Computed values

Formula  Symmetry  Case  Functional  Remark  Computed band-gap energy [eV]  experiment
Cd$_{3}$Ir$_{2}$Fe  P4/mmm  -  r2SCAN+SOC  not the ground state  0.00  -
zinc blende Si$_{0.5}$Ge$_{0.5}$  F-43m  +3.6% [001]/[110] shear strain  r2SCANh  -  0.98  Si0.5Ge0.5 (alloy, amorphous): optical gap = 1.43 eV (film, hydrogenated a-Si,Ge:H, about 50 at.% Ge, magnetron sputtered, Tauc plot)
cubic perovskite TiSrO$_{3}$  -  -  DFT (r2SCAN)  -  2.26  band gap = 3.25 eV (cubic perovskite)
scheelite-type MoCaO$_{4}$  -  -  RS-DDH  -  5.80  band gap = 3.87 eV (powder, optical band gap)